Simulation summary

At the r²SCAN level, W2ReRh (Pmm2) (no spin) shows a formation energy per atom of 0.08 eV per atom.

At the r²SCAN+rVV10 level, CsMoI4 (R3m) shows a formation energy per atom of -0.82 eV per atom.

At the r²SCAN+D4 level, C3S2Cl3F (P-1) shows a formation energy per atom of -0.25 eV per atom.

According to HSE, CsAgRe2O8 (P-3m1) has a formation energy per atom of -1.57 eV per atom.

According to r²SCAN+rVV10, LuBiO3 (Pnma) has a formation energy per atom of -2.60 eV per atom.

At the HSEsol level, KMgP (P-43m) shows a formation energy per atom of -0.51 eV per atom.

At the r²SCAN level, CaAg3Ga2 (Imma) shows a formation energy per atom of -0.23 eV per atom.

At the r²SCAN level, tricalcium uranate (P2_1/c) shows a formation energy per atom of -3.40 eV per atom. Experiment gives Ca3UO6 (phase not stated) a formation enthalpy of -3305.4 kJ/mol, or -3.4258 eV/atom (298.15 K, solution calorimetry).

According to r²SCAN, Ba2Zn2Te3F2 (I-4m2) has a formation energy per atom of -2.12 eV per atom.

According to r²SCAN, Zr3Te (I-4) has a formation energy per atom of -0.58 eV per atom.

According to r²SCAN, aluminium tetraoxycarbide (Cmc2_1) has a formation energy per atom of -2.47 eV per atom. Measurements on it find a formation enthalpy of -2303 kJ/mol (powder, 298.15 K, vapour pressure measurements).

At the r²SCAN level, Na2Li2Sn3S8 (P-4) shows a formation energy per atom of -0.89 eV per atom.

According to r²SCAN, La2YTiO6 (P21/c) has a formation energy per atom of -3.60 eV per atom.

At the r²SCAN+U level, LiBi4CoO8 (P-1) shows a formation energy per atom of -1.38 eV per atom.

At the r²SCAN level, Na2CdGeO4 (Pc) shows a formation energy per atom of -1.77 eV per atom.

According to r²SCAN, U3BN3 (P2/m) has a formation energy per atom of -1.15 eV per atom.